Simulation summary

formula & space group & theory & remark & result & experiment \\
\hline
Sr2ZnSi2O7 & P-421m & TASK & - & computed band gap 6.25 eV & - \\
AlGa3As2Sb2 strained by +0.25% and capped with AlGaIn2As4, cation layer first & - & HSE06 with PBE spin-orbit shift and PBE potential alignment & positive if it keeps its carrier in the second material & valence band discontinuity 0.373 eV; ΔEc -0.0786 eV & - \\
Be3Te2Se & Cmc21 & HSE06 hybrid DFT & - & computed band gap 3.20 eV & - \\
delafossite AlAuO2 (01-15) surface & R-3m & r2SCAN meta-GGA & - & work function Φ 5.21 eV & - \\
Pb6HBr13 & C2/m & r2SCAN+rVV10 & - & computed direct band gap 2.37 eV & - \\
inverse spinel dimagnesium titanate & Imma & r2SCAN meta-GGA & - & magnetization M 0.00 μB per atom & - \\
K3Cu3SeS2 & Cmcm & r2SCAN+rVV10 & - & volume per atom 21.9 Å^3/atom & - \\
Si: silicon with 2 C and 2 O added, structure b14e8a & - & r2SCAN meta-GGA & - & energy change from the start -0.16 eV & - \\
cubic pyrochlore yttrium digermanate & - & DFT-LDA & - & volume per atom 10.8 Å^3/atom & Y2Ge2O7 (P41212): volume = 13.02 Å³/atom (diffraction) \\
GaN: GaN with 3 N removed, in charge state +2, structure bcbd36 & - & PBEsol & - & energy change from the start -0.21 eV & - \\
MoC/HfO2/SiO2 interface model with HfO2 and SiO2 thicknesses of 1.8 and 0.4 nm, 1 La in its cap plane and 3 N in its oxygen plane & - & GGA-PBE & - & work of separation W_sep 6.81 J/m2 & - \\
Si–Si(O) dimer bearing HO– (left) and –CN (right) groups and subjected to +1% strain & - & GGA-PBE & - & sum of the strain and steric energies 1.09 eV per dimer; ionization energy (IE) 6.54 eV & - \\